First-principles data

GaMg2Ge (space group R3m) / r2SCAN / resistivity times mean free path, ρλ (in the basal plane): 21.71 10⁻¹⁶ Ω m² / resistivity times mean free path, ρλ (along c): 7.186 10⁻¹⁶ Ω m²
Ta2VPt (space group P4/mmm) / PBEsol / resistivity times mean free path, ρλ (in the basal plane): 7.777 10⁻¹⁶ Ω m² / resistivity times mean free path, ρλ (along c): 9.352 10⁻¹⁶ Ω m²
HfCuSn (space group P4/nmm) / PBEsol / resistivity times mean free path, ρλ (in the basal plane): 15.35 10⁻¹⁶ Ω m² / resistivity times mean free path, ρλ (along c): 15.89 10⁻¹⁶ Ω m² / Poisson's ratio (Hill average): 0.344 / longitudinal speed of sound in a polycrystal: 4.147 km/s / transverse speed of sound in a polycrystal: 2.022 km/s / elastic Debye temperature: 257.0 K
AgIrCu (space group P4/nmm) / PBEsol / resistivity times mean free path, ρλ (in the basal plane): 5.940 10⁻¹⁶ Ω m² / resistivity times mean free path, ρλ (along c): 21.43 10⁻¹⁶ Ω m² / Poisson's ratio (Hill average): 0.359 / longitudinal speed of sound in a polycrystal: 4.435 km/s / transverse speed of sound in a polycrystal: 2.079 km/s / elastic Debye temperature: 289.2 K
tetragonal GeP / LDA / resistivity times mean free path, ρλ (in the basal plane): 7.758 10⁻¹⁶ Ω m² / resistivity times mean free path, ρλ (along c): 57.20 10⁻¹⁶ Ω m²
BaMgCu2 (space group R-3m), using the BaMgAu2 cell parameters / r2SCAN / resistivity times mean free path, ρλ (in the basal plane): 13.21 10⁻¹⁶ Ω m² / resistivity times mean free path, ρλ (along c): 23.43 10⁻¹⁶ Ω m²
La2Au (space group R-3m), on the lattice of La2Rh / PBEsol (remark: doubtful: it relaxed to a cell whose proportions differ from the given one's by over 8%) / resistivity times mean free path, ρλ (in the basal plane): 14.37 10⁻¹⁶ Ω m² / resistivity times mean free path, ρλ (along c): 12.39 10⁻¹⁶ Ω m²
SrPdSi3 (space group I4mm) / PBEsol / resistivity times mean free path, ρλ (in the basal plane): 12.93 10⁻¹⁶ Ω m² / resistivity times mean free path, ρλ (along c): 21.63 10⁻¹⁶ Ω m² / Poisson's ratio (Hill average): 0.292 / longitudinal speed of sound in a polycrystal: 5.608 km/s / transverse speed of sound in a polycrystal: 3.042 km/s / elastic Debye temperature: 384.2 K [measured: Debye temperature 359 K (polycrystal, calorimetric, low-temperature heat capacity)]
SrLa2Zn3 (space group P4/mmm) / PBEsol / resistivity times mean free path, ρλ (in the basal plane): 16.53 10⁻¹⁶ Ω m² / resistivity times mean free path, ρλ (along c): 24.38 10⁻¹⁶ Ω m² / Poisson's ratio (Hill average): 0.253 / longitudinal speed of sound in a polycrystal: 3.588 km/s / transverse speed of sound in a polycrystal: 2.064 km/s / elastic Debye temperature: 230.2 K
YPdZnGe2 (space group I-4m2) / PBEsol / resistivity times mean free path, ρλ (in the basal plane): 20.50 10⁻¹⁶ Ω m² / resistivity times mean free path, ρλ (along c): 25.29 10⁻¹⁶ Ω m² / Poisson's ratio (Hill average): 0.297 / longitudinal speed of sound in a polycrystal: 4.857 km/s / transverse speed of sound in a polycrystal: 2.611 km/s / elastic Debye temperature: 333.9 K
TiMoNi2Zn2 (space group P-3m1) / PBEsol / resistivity times mean free path, ρλ (in the basal plane): 20.81 10⁻¹⁶ Ω m² / resistivity times mean free path, ρλ (along c): 11.77 10⁻¹⁶ Ω m² / Poisson's ratio (Hill average): 0.295 / longitudinal speed of sound in a polycrystal: 5.948 km/s / transverse speed of sound in a polycrystal: 3.204 km/s / elastic Debye temperature: 455.9 K
CaRhGe3 (space group I4mm) / PBEsol / resistivity times mean free path, ρλ (in the basal plane): 20.29 10⁻¹⁶ Ω m² / resistivity times mean free path, ρλ (along c): 13.71 10⁻¹⁶ Ω m² / Poisson's ratio (Hill average): 0.346 / longitudinal speed of sound in a polycrystal: 4.655 km/s / transverse speed of sound in a polycrystal: 2.259 km/s / elastic Debye temperature: 283.1 K
TaAl (space group P63/mmc) / PBEsol / resistivity times mean free path, ρλ (in the basal plane): 8.597 10⁻¹⁶ Ω m² / resistivity times mean free path, ρλ (along c): 23.65 10⁻¹⁶ Ω m²
BaNiGa (space group P-6m2) / r2SCAN / resistivity times mean free path, ρλ (in the basal plane): 10.32 10⁻¹⁶ Ω m² / resistivity times mean free path, ρλ (along c): 18.15 10⁻¹⁶ Ω m²
Pd2InAl (space group P4/mmm) / PBEsol / resistivity times mean free path, ρλ (in the basal plane): 8.594 10⁻¹⁶ Ω m² / resistivity times mean free path, ρλ (along c): 11.69 10⁻¹⁶ Ω m² / Poisson's ratio (Hill average): 0.360 / longitudinal speed of sound in a polycrystal: 4.712 km/s / transverse speed of sound in a polycrystal: 2.206 km/s / elastic Debye temperature: 295.9 K
Cu2AsTe (space group P-6m2), using the Pd2AsTe cell parameters / PBEsol / resistivity times mean free path, ρλ (in the basal plane): 9.846 10⁻¹⁶ Ω m² / resistivity times mean free path, ρλ (along c): 6.553 10⁻¹⁶ Ω m²